osmium diantimonide (OsSb₂) in Pnnm by r2SCAN+D4 => cell parameter a 5.953 Å, lattice constant b 6.705 Å, unit-cell edge length c 3.228 Å; vs lab value: a = 5.912, c = 3.196 Å (on the paper's own axes)
B1 yttrium nitride, r²SCAN-relaxed geometry by G0W0 from r2SCAN => theoretical direct gap E_g^dir 1.57 eV; vs lab value: smallest direct gap = 1.45 eV (powder, optical absorption edge)